| crystal | space group | case | theory | remark | result | observed |
|---|---|---|---|---|---|---|
| Sr2LuWO6 | C2/m | - | optB88-vdW | - | V/N 13.8 Å³ per atom | - |
| LiSr<sub>2</sub>AuO<sub>4</sub> | P4/mmm | - | SevenNet-0 (machine-learned potential) | - | frequency of the lowest Γ-point optical mode (negative values denote imaginary frequencies) 89.86 cm-1 | - |
| Pt<sub>3</sub>Al | Fm-3m | using the Cu<sub>3</sub>Al cell parameters | rev-vdW-DF2 | - | DOS within ~0.2 eV of E<sub>F</sub> 0.485 states/eV per atom; mean magnitude of the group velocity on the Fermi surface 4.615 10⁵ m/s | - |
| MgAu<sub>6</sub>In | P-6m2 | - | PBEsol | - | frequency of the lowest Γ-point optical mode (negative values denote imaginary frequencies) 51.84 cm-1; phonon-limited basal-plane resistivity at 300 K 10.51 μΩ·cm; phonon-limited resistivity along the c axis at 300 K 6.778 μΩ·cm; e-ph coupling constant 0.359; electronic mean free path at T = 300 K 13.06 nm | - |
| Li<sub>2</sub>InGaTe<sub>4</sub> | I-4 | under 8 GPa | HSE06+BSE | - | n(589 nm) with excitonic effects 3.089 | - |
| Sr<sub>2</sub>PtCu<sub>3</sub> | R-3m | using the Sr<sub>2</sub>PtPd<sub>3</sub> cell parameters | PBEsol | - | phonon-limited basal-plane resistivity at 300 K 63.77 μΩ·cm; phonon-limited resistivity along the c axis at 300 K 37.24 μΩ·cm; e-ph coupling constant 0.407; electronic mean free path at T = 300 K 5.185 nm | - |
| zinc-blende BP | F-43m | -2.4% uniaxial strain along [001] | AM05 | without LO-TO splitting | highest-frequency Γ mode without LO–TO splitting 825 cm-1 | unstrained BP (zinc blende, F-43m): highest zone-centre phonon = 794 cm⁻¹ (300 K, Raman scattering) |
| Mg<sub>2</sub>In<sub>2</sub>Br<sub>5</sub>Cl | I4/mmm | - | r²SCAN | - | D<sub>calc</sub> 4.130 g/cc; average nearest-neighbor distance ⟨d<sub>NN</sub>⟩ 2.798 Å; a-axis lattice constant 7.514 Å; lattice parameter c 10.16 Å; mean interatomic distance between chlorine and its 2 nearest neighbouring atoms 2.458 Å; mean interatomic distance between bromine and its 2 nearest neighbouring atoms 2.650 Å | - |
| WInAl<sub>2</sub> | I4/mmm | - | OFR2 | - | V/N 16.5 Å³ per atom | - |
| Ga<sub>6</sub>SbAs<sub>5</sub> | Cm | - | HSE06 | - | calculated band gap E<sub>g</sub> 0.70 eV | - |
| La<sub>4</sub>Ga<sub>4</sub>O<sub>4</sub>Se<sub>3</sub>S<sub>5</sub> | Pm | - | HSE12s+SOC | - | V/N 19.1 Å³ per atom | - |
| NbPt<sub>2</sub>S<sub>2</sub>Se<sub>4</sub> | P3m1 | - | rVV10 | - | frequency of the lowest Γ-point optical mode (negative values denote imaginary frequencies) 25.41 cm-1 | - |
| VZn<sub>3</sub> | Cmcm | - | HSEsol | - | DOS within ~0.2 eV of E<sub>F</sub> 0.248 states/eV per atom; spin polarization ratio near the Fermi energy -27.12 %; maximum atom-resolved spin moment 1.435 Bohr magnetons | - |
| Hf2Pd3Ag | P4mm | +0.5% uniaxial strain along [001] | HSE06 | - | calculated band gap E<sub>g</sub> 0.00 eV | - |
| Zn<sub>2</sub>OS | I-42d | under biaxial strain of -2.4% in the (100) plane | PBEsol | - | strain energy E<sub>s</sub> 6.214 meV atom⁻¹; average in-plane normal stress (+ tensile, − compressive) -2.497 GPa | - |
| Ca<sub>2</sub>Ag<sub>3</sub>La | P4/mmm | using the Ca<sub>2</sub>Mg<sub>3</sub>La cell parameters | r²SCAN | - | ρλ along the c-axis 17.12 10⁻¹⁶ Ω m² | - |